At the rVV10 level, calcite-type NiCO3 shows a mean atomic volume of 9.2 Å³/atom. When it is measured, the volume is 8.98 Å³/atom (diffraction).
At the HSE06+D3 level, LaCuOSe [P4/nmm, tetragonal] shows a mean atomic volume of 17.2 Å³/atom. In experiments on it, the volume is 18.19 Å³/atom (diffraction).
At the PET-MAD (a learned potential that was trained on r2SCAN), at its own relaxed structure and not DFT's level, AlB2-type MgB2 shows a mean atomic volume of 9.4 Å³/atom. In experiments on it, the volume is 9.68 Å³/atom (diffraction).
According to optB88-vdW, Ti2AlN MAX phase has an a of 2.993 angstrom and a lattice constant c of 13.591 angstrom. As measured, Ti2AlN (P63/mmc) has a = 2.98, c = 13.61 Å (MAX phase).